Simulation summary

formula; symmetry; method; remark; result; measured
Pt10CuNi; Imm2, #44; r2SCAN; doubtful; bulk modulus K 244 GPa; -
Y2HfP3; I4/mmm; PBEsol; doubtful: two programs disagree under PBEsol; formation energy from the elements -1.54 eV atom⁻¹; -
IrGe; P4/nmm; r2SCAN+rVV10; -; volume per atom 15.0 A^3/atom; IrGe (Pnma): volume = 15.37 Å³/atom (diffraction)
TlKF2; R-3m, #166; PBEsol; -; "elastic stiffness c13 30.46 GPa; elastic stiffness c33 55.48 GPa; elastic stiffness c44 19.39 GPa; ν (Hill average) 0.324; polycrystalline P-wave velocity 3.062 km s⁻¹; isotropic aggregate V_S 1.564 km s⁻¹"; -